DFT results

Calculations on Al₃In₂P₂Sb₃ in R3m with mBEEF yield an energy of formation of -0.29 eV per atom.

With PET-MAD-S 1.6 (machine-learned potential), we obtain for AgRbTe in P6̄m2 an elastic constant C44 of 10.16 GPa, a Poisson's ratio (Hill average) of 0.274, a longitudinal speed of sound in a polycrystal of 3.010 km/s, a transverse speed of sound in a polycrystal of 1.679 km/s and an elastic Debye temperature of 170.4 K.

With WC, we obtain for CsC2 in I4/mmm a density of states within about 0.2 eV of the Fermi level of 0.610 states/eV per atom, a mean Fermi velocity of 3.867 10⁵ m/s, a Drude plasma energy (mean over directions) of 3.190 eV, a Drude plasma energy (in the basal plane) of 0.476 eV, a Drude plasma energy (along c) of 5.484 eV and a resistivity times mean free path, ρλ (mean over directions) of 22.06 10⁻¹⁶ Ω m².

Calculations on Ag₂CaSe₄ in I4₁/a with PBEsol yield a volume of 23.9 Å³ per atom.

With HISS, we obtain for D022 VPd3 in I4/mmm (-2% biaxial strain in the (001) plane) a calculated band gap of 0.00 eV.

With HSE06, we obtain for Sc2InGaN4 in Amm2 (-2.4% uniaxial strain along [100]) a calculated band gap of 2.50 eV.

Calculations on B19 IrW (biaxial ε∥ = -2.25%, (010) plane) with rVV10 yield a density of states within about 0.2 eV of the Fermi level of 0.623 states/eV per atom, a mean Fermi velocity of 5.602 10⁵ m/s, an energy relative to the unstrained cell of 35.58 meV/atom and a mean in-plane stress, positive in tension of -16.75 GPa.

Calculations on stannite-type GaZn₂CuSe₄ with HISS+SOC yield a calculated band gap of 2.25 eV.

Calculations on RhAsTe in P2₁3 with PET-OMAD-S (machine-learned potential) yield a longitudinal speed of sound in a polycrystal of 4.931 km/s, a transverse speed of sound in a polycrystal of 2.759 km/s and an elastic Debye temperature of 339.5 K.

With PBEsol, we obtain for RbCd2BO3BrCl in R3 a hole mass (harmonic mean over directions) of 2.128 m_e, a shear modulus (Hill average) of 8.16 GPa, a Young's modulus (Hill average) of 21.93 GPa, a highest zone-centre vibration of the computed cell of 1229 cm⁻¹, an energy of mixing from RbCd2BO3Br2 and RbCd2BO3Cl2 in the R32 structure of -0.336 meV/atom and a Poisson's ratio (Hill average) of 0.343.

Calculations on AlGa₄As₂P₃ in Imm2 with PET-OMat-S (machine-learned potential) yield a bulk modulus of 70 GPa.

With PBEsol, we obtain for BeCu2SnS4 in I-42m an energy of formation of -0.54 eV per atom.

Calculations on TiW₂SiC₄ in P3m1 with PET-MAD-S 1.6 (machine-learned potential) yield an elastic constant C44 of 64.17 GPa, a Poisson's ratio (Hill average) of 0.343, a longitudinal speed of sound in a polycrystal of 5.984 km/s, a transverse speed of sound in a polycrystal of 2.929 km/s and an elastic Debye temperature of 425.7 K.

With HSEsol, we obtain for MoGe in Pm3̄m a calculated band gap of 0.00 eV.

Calculations on Fe₂ErSi₂ in I4/mmm (biaxial ε∥ = +2%, (001) plane) with HSE06 yield a calculated band gap of 0.00 eV.

Calculations on PbSnMg₂PAs₃ in P1 with PBEsol yield a volume of 27.5 Å³ per atom.

With PBEsol, we obtain for LiICl2 in R-3m (remark: doubtful: it relaxed to a cell whose proportions differ from the given one's by over 8%) a hole mass (harmonic mean over directions) of 1.547 m_e.

With SevenNet-0 (machine-learned potential), we obtain for ZrPtAl in P63/mmc a bulk modulus of 152 GPa.

Calculations on Ni₄PdCo in P3m1 with PBEsol yield a net moment of 0.75 μB per atom.

With PET-MAD-S 1.6+D3(BJ) (machine-learned potential), we obtain for InK₄Br₅ in I4/m a shear modulus (Hill average) of 8.34 GPa, a Young's modulus (Hill average) of 21.57 GPa, an elastic constant C11 of 37.12 GPa, an elastic constant C12 of 9.92 GPa, an elastic constant C13 of 5.06 GPa and an elastic constant C33 of 42.38 GPa.

With r2SCAN, we obtain for Nb₂NiO₆ in C2/m a shear modulus (Hill average) of 49.84 GPa, a Young's modulus (Hill average) of 131.6 GPa, a largest spin moment on one atom of 1.693 μB, a Poisson's ratio (Hill average) of 0.320, a longitudinal speed of sound in a polycrystal of 6.015 km/s and a transverse speed of sound in a polycrystal of 3.094 km/s.

With PBEsol, we obtain for Sc₂Te₃ in C2/c a volume of 28.7 Å³ per atom. As measured, Sc2Te3 (Fddd) has a volume of 29.41 Å³/atom (298 K, diffraction).

With PET-OMAD-S (machine-learned potential), we obtain for Al₃GaP₃Sb in Pmm2 a shear modulus (Hill average) of 35.84 GPa, a Young's modulus (Hill average) of 92.26 GPa, a Poisson's ratio (Hill average) of 0.287, a Vickers hardness (empirical estimate) of 5.412 GPa, a longitudinal speed of sound in a polycrystal of 5.938 km/s and a transverse speed of sound in a polycrystal of 3.245 km/s.

With r2SCAN, we obtain for AgBiOSe in P4/nmm (+1.5% biaxial strain in the (110) plane) a volume of 19.5 Å³ per atom.

Calculations on CdCs₂O₂ in I4/mmm (constrained to the Rb₂CdO₂ lattice) with HSE06 yield a mean distance to the nearest neighbour of 2.316 Å and a mean distance from the Cs site to its 5 nearest neighbours of 2.958 Å.

With PET-MAD-S 1.6 (machine-learned potential), we obtain for B2 NiAl in Pm-3m (-2% uniaxial strain along [110]) an energy relative to the unstrained cell of 2.766 meV/atom and a uniaxial stress, positive in tension of -3.741 GPa.

Calculations on Co₃Mo in Pm3̄m with r2SCAN yield a lowest optical phonon at the zone centre (negative if imaginary) of 173.3 cm⁻¹.

With LDA, we obtain for spinel MgIn2O4 in Fd-3m (remark: doubtful: it includes the strain energy of another functional's geometry) an energy of formation of -2.18 eV per atom.

Calculations on SnCd₄SiO₈ in I4̄ with HSE06 yield a calculated smallest direct gap of 2.621 eV.

Calculations on BiTlNa₂I₄Br₂ in P1 with PBEsol yield a static permittivity of 12.9.

Calculations on YTlSe3 in R3m with MACE-MPA-0+D3(BJ) (machine-learned potential) (remark: without LO-TO splitting) yield a top optical phonon of 211 cm⁻¹.

Calculations on BaSr3Cl4I4 in I4mm with PBEsol yield a calculated band gap of 2.84 eV.